{"formula": "gallium aluminum nitride (GaAlN2)", "sg": "I-42d", "case": "+2.4% (100) biaxial strain", "xc": "CHGNet 0.3.0+D3(BJ) (machine-learned potential)", "mean atomic volume [Å³ per atom]": 11}
{"formula": "intermetallic Ca6Mg3AgAu2", "sg": "Cmmm", "xc": "HSE06", "average DOS within approximately ±0.4 eV of the Fermi level [states/eV per atom]": 0.630, "alloy formation enthalpy from the P4/mmm parent compounds Ca2MgAu and Ca2MgAg [meV/atom]": -0.295}
{"formula": "tin carbide", "sg": "P42/mnm", "xc": "r²SCAN", "theoretical energy gap [eV]": 1.2}
{"formula": "BaCaOS", "sg": "P63mc", "xc": "LDA", "mean atomic volume [Å³ per atom]": 24}
{"formula": "lithium silver aluminum fluoride (LiAg2AlF6)", "sg": "Fm-3m", "xc": "HSE06", "ΔHf [eV atom⁻¹]": -2.6}
{"formula": "zinc platinum oxide (Zn2PtO4)", "sg": "Cmmm", "xc": "DD-RSH-CAM", "theoretical energy gap [eV]": 4.5}
{"formula": "lutetium zirconium nitride (LuZrN2)", "sg": "R-3m", "xc": "r2SCAN+D3(BJ)+SOC", "ΔHf [eV atom⁻¹]": -2.1}
{"formula": "intermetallic AuCuZnAl", "sg": "F-43m", "xc": "PET-OMat-S (machine-learned potential)", "elastic constant C11 [GPa]": 103.2, "elastic constant C12 [GPa]": 122.9, "elastic constant C44 [GPa]": 48.32}
{"formula": "Au2MgSiS4", "sg": "Pmn21", "xc": "vdW-DF2", "ΔHf [eV atom⁻¹]": -0.7}
{"formula": "intermetallic RhAl3", "sg": "Cmcm", "xc": "SevenNet-0 (machine-learned potential)", "ΔHf [eV atom⁻¹]": -0.6}
{"formula": "intermetallic MgPtGa3", "sg": "I4mm", "xc": "PET-OMAD-S (machine-learned potential)", "mean atomic volume [Å³ per atom]": 18}
{"formula": "MoRh2Cu", "sg": "Pmmm", "xc": "PET-OMat-S (machine-learned potential)", "remark": "without LO-TO splitting", "highest optical phonon frequency at Γ [cm^-1]": 223}
{"formula": "CuBO2", "sg": "C2/c", "xc": "rVV10", "highest Γ-point phonon frequency of the simulation cell [cm^-1]": 1184}
{"formula": "pyrite-type palladium diselenide", "case": "under 16 GPa pressure", "xc": "r²SCAN", "remark": "without LO-TO splitting", "highest optical phonon frequency at Γ [cm^-1]": 233, "expt.": "PdSe2 (orthorhombic puckered pentagonal layered, Pbca) at ambient pressure: highest zone-centre phonon 271.5 cm⁻¹ (300 K, Raman)"}
{"formula": "t-hafnia", "case": "-1% [110] uniaxial strain", "xc": "r²SCAN", "remark": "without LO-TO splitting", "highest optical phonon frequency at Γ [cm^-1]": 684, "expt.": "unstrained HfO2 (P21/c): highest zone-centre phonon 773 cm⁻¹ (Raman scattering)"}
{"formula": "AgAlSiSe4", "sg": "I-4", "xc": "r²SCAN", "theoretical smallest direct gap [eV]": 2.857}
{"formula": "infinite-layer SrCuO2", "sg": "P4/mmm", "case": "+6.75% shear strain between [110] and [001]", "xc": "SOGGA", "theoretical energy gap [eV]": 0.0, "expt.": "unstrained SrCuO2 (phase not stated): optical gap 1.8 eV (charge-transfer gap)"}
{"formula": "Al5AsSb4", "sg": "R3m", "case": "+1% [1-100] uniaxial strain", "xc": "HSE06", "lowest optical phonon frequency at Γ (imaginary shown as negative) [cm^-1]": 41.07}
{"formula": "Cs3K3BrCl2I3", "sg": "Cm", "xc": "HSE06", "remark": "doubtful: it includes the strain energy of another functional's geometry", "alloy formation enthalpy from the R3m parent compounds CsKBrI and CsKClI [meV/atom]": 0.978}
{"formula": "Al2CN2O2", "sg": "P63/mmc", "xc": "PBEsol", "electron band mass [m₀]": 1.65}
{"formula": "titanium gallium phosphide (Ti2GaP)", "sg": "R-3m", "xc": "PBEsol", "mean atomic volume [Å³ per atom]": 16}
{"formula": "intermetallic CdZr2Au3", "sg": "P4/mmm", "xc": "PBEsol", "average DOS within approximately ±0.2 eV of the Fermi level [states/eV per atom]": 0.708, "direction-averaged Drude plasma frequency [eV]": 6.102, "ωp (basal plane) [eV]": 6.691, "direction-averaged ρλ [10⁻¹⁶ Ω m²]": 8.633, "in-plane ρλ product [10⁻¹⁶ Ω m²]": 6.976, "bulk resistivity × MFP, c direction [10⁻¹⁶ Ω m²]": 16.44}
{"formula": "Ta5MoN6", "sg": "P-62m", "xc": "r²SCAN", "mean atomic volume [Å³ per atom]": 11}
{"formula": "intermetallic WMoNiAl", "sg": "F-43m", "case": "with the lattice vectors of TaMoNiAl", "xc": "PET-OMat-S (machine-learned potential)", "remark": "without LO-TO splitting", "highest optical phonon frequency at Γ [cm^-1]": 281}
{"formula": "Cd3Hg2SSe4", "sg": "R3m", "xc": "HISS", "mean atomic volume [Å³ per atom]": 28}
{"formula": "HgZn3S2Se2", "sg": "Pmm2", "xc": "BEEF-vdW", "ΔHf [eV atom⁻¹]": -0.6}
{"formula": "intermetallic V5Cr", "sg": "P4/mmm", "case": "with the lattice vectors of Ta5Cr", "xc": "WC", "remark": "doubtful", "magnetization M [μ_B/atom]": 0.3}
{"formula": "intermetallic CaCuAl", "sg": "P-6m2", "xc": "PET-OMat-S (machine-learned potential)", "remark": "doubtful: it relaxed to a cell whose proportions differ from the given one's by over 8%", "GH [GPa]": 23.32, "Hill-averaged Young's modulus [GPa]": 60.47, "relative total energy (P-62m phase taken as zero) [meV/atom]": 49.51, "VRH Poisson's ratio": 0.296, "polycrystalline longitudinal elastic wave velocity vl [km s⁻¹]": 4.847, "transverse sound velocity vt of the polycrystalline aggregate [km s⁻¹]": 2.608}
{"formula": "AlAsO4", "sg": "Cmmm", "xc": "PET-OMat-S+D3(BJ) (machine-learned potential)", "mean atomic volume [Å³ per atom]": 9, "expt.": "AlAsO4 (P3121): volume 13.61 Å³/atom (173 K, diffraction)"}
{"formula": "greenockite (cadmium sulphide)", "xc": "PBEsol", "remark": "without LO-TO splitting", "highest optical phonon frequency at Γ [cm^-1]": 296, "expt.": "CdS (F-43m): highest zone-centre phonon 246 cm⁻¹ (film, 4.1 nm, 100 K, in situ resonant Raman)"}
{"formula": "CrB-type vanadium monoboride", "sg": "Cmcm", "xc": "vdW-DF3-opt2", "mean atomic volume [Å³ per atom]": 9, "expt.": "volume 9.43 Å³/atom (diffraction)"}
{"formula": "Cd3Mg5S6Se2", "sg": "P3m1", "xc": "PBEsol", "remark": "doubtful", "average high-frequency dielectric constant": 5.134, "long-wavelength index of refraction (isotropic average)": 2.266}